Simulation summary

When Ge7C (Amm2, #38) is calculated with MACE-MPA-0 (machine-learned potential) (remark: without LO-TO splitting), the top zone-centre optical mode is 444 1/cm. When unstrained ZnTe (zinc blende, F-43m) is measured, the highest zone-centre phonon is 177 cm⁻¹ (single crystal, 300 K, off-resonance Raman). We ran GGA-PBE on ZnTe (-1% biaxial strain in the (111) plane) (remark: without LO-TO splitting) and found that its top zone-centre optical mode is 173 1/cm. We ran PET-OMat-S (machine-learned potential) on LiGd2ZnIn2 (P-6m2, #187) (remark: without LO-TO splitting) and found that its top zone-centre optical mode is 374 1/cm. When GaBNAs (P-6m2, #187) is calculated with LDA (remark: without LO-TO splitting), the top zone-centre optical mode is 943 1/cm. When InGa2AsBi2 (Cm, #8) is calculated with PET-OMAD-S (machine-learned potential) (remark: without LO-TO splitting), the top zone-centre optical mode is 230 1/cm. We ran r²SCAN on CsCl-type MgAg (remark: without LO-TO splitting) and found that its top zone-centre optical mode is 207 1/cm. When Sn2WTeS8 (Pmm2, #25) is calculated with PET-OMat-S (machine-learned potential) (remark: without LO-TO splitting), the top zone-centre optical mode is 518 1/cm. We ran LDA on TiN (+1% uniaxial strain along [001]) (remark: without LO-TO splitting) and found that its top zone-centre optical mode is 557 1/cm. We ran PBE+D3(BJ) on PbCdI4 (P3m1) (+2.4% biaxial strain in the (0001) plane) (remark: without LO-TO splitting) and found that its top zone-centre optical mode is 129 1/cm. When MgZn5Se3Te3 (P3m1, #156) is calculated with PET-OMAD-S+D3(BJ) (machine-learned potential) (remark: without LO-TO splitting), the top zone-centre optical mode is 328 1/cm. When RuFeSe4 (P2/m, #10) is calculated with PBEsol+U (remark: without LO-TO splitting), the top zone-centre optical mode is 310 1/cm. We ran GGA-PBEsol on BaAgBi (P63/mmc, #194) (at 1 GPa) (remark: without LO-TO splitting) and found that its top zone-centre optical mode is 135 1/cm. We ran CHGNet 0.3.0 (machine-learned potential) on VNbO4 (P-421m, #113) (remark: without LO-TO splitting) and found that its top zone-centre optical mode is 728 1/cm. We ran PET-OMat-S (machine-learned potential) on BiFeAl2O6 (R3, #146) (remark: not the ground state; without LO-TO splitting) and found that its top zone-centre optical mode is 691 1/cm. When ZnGeN2 (Pna21) is measured, the highest zone-centre phonon is 785.9 cm⁻¹ (single crystal, polarized micro-Raman). When ZnGeN2 (R3m, #160) is calculated with LDA (remark: without LO-TO splitting), the top zone-centre optical mode is 785 1/cm. When a sheet of GeS is calculated with GGA-PBEsol (remark: without LO-TO splitting), the top zone-centre optical mode is 333 1/cm. When In2FeF4 (I4/mmm, #139) is calculated with PET-OMat-S (machine-learned potential) (remark: doubtful: it relaxed to a cell whose proportions differ from the given one's by over 8%; without LO-TO splitting), the top zone-centre optical mode is 374 1/cm. When SnSi (Pmma, #51) is calculated with PET-OMAD-S (machine-learned potential) (remark: without LO-TO splitting), the top zone-centre optical mode is 420 1/cm. We ran PET-OMAD-S (machine-learned potential) on TaVC2 (P4/mmm, #123) (remark: without LO-TO splitting) and found that its top zone-centre optical mode is 694 1/cm. We ran LDA on CuPt-ordered In2PAs (remark: without LO-TO splitting) and found that its top zone-centre optical mode is 311 1/cm. In experiments on unstrained BaTiO3 (Amm2), the highest zone-centre phonon is 532 cm⁻¹ (Raman scattering). When BaTiO3 (Amm2) (+4.5% uniaxial strain along [100]) is calculated with GGA-PBE (remark: without LO-TO splitting), the top zone-centre optical mode is 517 1/cm. When AuBSe2 (P3m1) is calculated with r²SCAN (remark: without LO-TO splitting), the top zone-centre optical mode is 766 1/cm. In the lab, Si0.75Ge0.25 (diamond-type random alloy, Fd-3m) shows a highest zone-centre phonon of 502 cm⁻¹ (film, 300 K, Raman scattering). When GeSi3 (P3m1, #156) (+2.4% biaxial strain in the (0001) plane, other dimensions held) is calculated with GGA-PBE (remark: without LO-TO splitting), the top zone-centre optical mode is 459 1/cm. We ran vdW-DF-cx on Cu3Au-type PtNi3 (remark: without LO-TO splitting) and found that its top zone-centre optical mode is 289 1/cm. As measured, unstrained NiWO4 (wolframite, monoclinic, P2/c) has a highest zone-centre phonon of 891 cm⁻¹ (powder, Raman). We ran SevenNet-l3i5 (machine-learned potential) on monoclinic NiWO4 (+2% uniaxial strain along [100]) (remark: not the ground state; without LO-TO splitting) and found that its top zone-centre optical mode is 838 1/cm. When SnSi3C2Ge2 (Cm, #8) is calculated with PET-MAD-S 1.6 (machine-learned potential) (remark: doubtful: it relaxed to a cell whose proportions differ from the given one's by over 8%; without LO-TO splitting), the top zone-centre optical mode is 750 1/cm. We ran GGA-PBE on Al2PAs (Cm, #8) (remark: without LO-TO splitting) and found that its top zone-centre optical mode is 416 1/cm. When Ge3Sb4 (I-43d, #220) is calculated with GGA-PBEsol (remark: doubtful; without LO-TO splitting), the top zone-centre optical mode is 148 1/cm. We ran PET-OMat-S (machine-learned potential) on V3CN2 (C2/m, #12) (remark: without LO-TO splitting) and found that its top zone-centre optical mode is 693 1/cm. Experimentally, PtS2 (P-3m1) has a highest zone-centre phonon of 343 cm⁻¹ (film, Raman). When PtS2 (P-3m1, #164) is calculated with GFN1-xTB (tight binding) (remark: without LO-TO splitting), the top zone-centre optical mode is 255 1/cm. As measured, GaS (3R rhombohedral R-3m) has a highest zone-centre phonon of 362 cm⁻¹ (film, Raman). We ran LDA on GaS (R-3m, #166) (+1.2% biaxial strain in the (0001) plane) (remark: without LO-TO splitting) and found that its top zone-centre optical mode is 357 1/cm. We ran r²SCAN on YCd (Pm-3m) (remark: without LO-TO splitting) and found that its top zone-centre optical mode is 129 1/cm.